Calculated properties

crystal & space group & case & functional & remark & calculated energy band gap [eV] & experimental value \\
\hline
Pb4HgS3Se2 & No. 139 & - & LDA & - & 0.00 & - \\
CS2 & P42/mnm & at 0.5 GPa & HSE12s & - & 3.56 & - \\
strontium metaplumbate (SrPbO3) & No. 74 & - & HSEsol & - & 1.20 & SrPbO3 (Pnma): band gap 1.76 eV (optical) \\
XeC2O4F2 & No. 12 & at 1.5 GPa & DD-RSH-CAM & - & 7.71 & - \\
SnPb12Si & No. 160 & - & r2SCAN & - & 0.00 & - \\
Ti2Pd2GaSb & No. 40 & - & B3PW91 & - & 1.34 & - \\
Pt7Cu & Fm-3m & +2% uniaxial strain along [111] & HSE06 & - & 0.00 & - \\
C14H24Ge2 & No. 12 & - & evGW0@r2SCAN & - & 7.71 & - \\
SrCu4Sn2 & I4/mcm & - & HSE12s & - & 0.00 & - \\
mercury dibromide (HgBr2) & No. 36 & at 1.5 GPa & optB88-vdW & doubtful & 1.75 & HgBr2 (Cmc21) at ambient pressure: band gap 3.3 eV \\
Sc2Cu2Sn & No. 127 & - & LDA & - & 0.00 & - \\
BaTi2GaO6 & Cm & - & AM05 & - & 0.00 & - \\